Q: What does r2SCAN+rVV10 give for ordered W0.5Mo0.5O3 (Pmn21, no. 31) (-1% biaxial strain in the (010) plane)?
A: The longest distance from O to its first shell of neighbours is 2.004 Å and the strain normal to the (010) plane is 1.414 %.

Task: estimate the AM05 result for B1 cadmium sulphide.
Answer: volume 19.8 Å³ per atom
Experiment gives CdS (F-43m) a volume of 24.81 Å³/atom (diffraction).

Task: estimate the PBE result for GeSiN2O (Cm, no. 8) (+1% biaxial strain in the (001) plane).
Answer: computed smallest direct gap 3.523 eV

Task: estimate the PBE+D3(BJ) result for magnesium iodide (MgI2) (R-3m, no. 166) (+3% biaxial strain in the (0001) plane) (remark: without LO-TO splitting).
Answer: highest zone-center phonon frequency 247 cm⁻¹